Calculated properties

According to rev-vdW-DF2, Si-site Sb in CrSiTe3 in R-3 (1 in 6) (remark: doubtful: the moment doesn't fit the electron count, so bands are partly filled on this k-mesh) has a total spin moment ms of the cell of 17.87 μ_B and a max. atomic spin moment ms of 3.044 μ_B.
At the PBEsol level, NaBiS2 in Fdd2 shows an a of 7.948 Å, a length of lattice vector b of 11.62 Å, a c of 7.951 Å, a ρ_calc of 5.356 g/cm^3, a mean nearest-neighbor separation of 2.756 Å and a separation of the closest pair of atoms of 2.738 Å.
At the r2SCAN+D3(BJ) level, Mg-site La in MgZn2O3 in Pmm2 (1 in 8) shows a substitution energy E_sub of 0.13 eV.
At the PBEsol level, CsCl-type AgSc (110) (12.0 Å film) shows an E_vac − EF of 3.66 eV.
At the LDA level, a sheet of MgCdICl3 shows an ionization potential (IP) of 7.07 eV.
According to HSE06@PBE, Ag10P2S8ICl3 in Cm has a calculated band gap of 2.36 eV.
At the PBEsol level, CoMoSi4 in Cmmm shows an average DOS within approximately ±0.4 eV of the Fermi level of 0.605 states/eV per atom, a spin polarisation in the vicinity of the Fermi level of -3.57 % and a max. atomic spin moment ms of 0.376 μ_B.
At the PET-OMat-S (machine-learned potential) level, Al3NPAs in P3m1 shows a mean atomic volume of 17.9 Å3/atom.
At the PBE level, K4I3Cl in Pm-3m shows an a of 7.034 Å.
According to PBE, Ba2CaHfZr2O9 in Amm2 (remark: doubtful: the cell and its end members may not have kept one structure) has a ΔH_mix relative to Ba2CaHf3O9 (Amm2) and Ba2CaZr3O9 (Amm2) of -0.437 meV atom⁻¹.
According to BLYP, Ta3SiC4 in P-43m (remark: doubtful: it includes the strain energy of another functional's geometry) has a ΔEf of -0.05 eV per atom.
At the MACE-MPA-0 (machine-learned potential) level, Se substituting for As in Ga4P2AsSb in R3m (1 in 4) shows a substitution energy E_sub of -0.05 eV.
According to PBEsol, CdAl2S4 in C2 has a calculated band gap of 2.84 eV. In experiments on CdAl2S4 (I-4), the optical gap is 3.94 eV (assuming a direct transition, at 85 K, from optical transmittance and reflectance, on a single crystal).
At the PBE+D3(BJ) level, Zn substituting for Ga in InGaSe2 in P-3m1 (under -1.2% of biaxial strain in the (0001) plane, 1 in 8) shows an a of 3.847 Å, a c of 16.28 Å, a mean distance between the dopant and its 4 nearest neighbours of 2.495 Å and a ΔV_atom/V_atom of -1.832 %.
According to MACE-MPA-0 (machine-learned potential), Nb3WSi8 in Immm has a mean atomic volume of 14.3 Å3/atom.
At the rev-vdW-DF2 level, Ge11Si4C in Pm shows an average DOS within approximately ±0.4 eV of the Fermi level of 0.088 states/eV per atom.
At the r2SCAN level, C-site B (site 1 of 2) in Ti6AlSiC4 in P-6m2 (1 in 16) shows an average DOS within approximately ±0.4 eV of the Fermi level of 0.295 states/eV per atom.
At the HSE06 level, ordered MgS0.5Te0.5 (11-20) in P3m1 (10.7 Å film) shows a calculated band gap of 3.26 eV.
At the PBEsol level, CuIn2 (010) in C2/m (6.9 Å film) shows a mean nearest-neighbor separation of 2.568 Å, a slab thickness between the outermost nuclei of 5.054 Å and a separation of the closest pair of atoms of 2.507 Å.
At the PBEsol level, a neutral Ge self-interstitial in GeSiCSn in R3m (28-atom cell, from the pure elements) shows a defect formation energy of 3.75 eV.
According to LDA, ordered AlP0.5As0.5 (11-20) in R3m (9.9 Å film) has a conduction band minimum below the vacuum level of 4.71 eV.
According to r2SCAN, the (001) surface of scheelite-type NaO4I in I41/a (14.7 Å film) (remark: doubtful) has a calculated band gap of 2.75 eV.
According to PBE, Be2YNbSi2 (11-20) in P-3m1 (3.7 Å film) has a specific surface energy of 1.94 J/m2.
According to SevenNet-0 (machine-learned potential), Pt-site Ni in Pt2Ga3 in P-3m1 (1 in 12) has a substitution energy E_sub of 0.63 eV.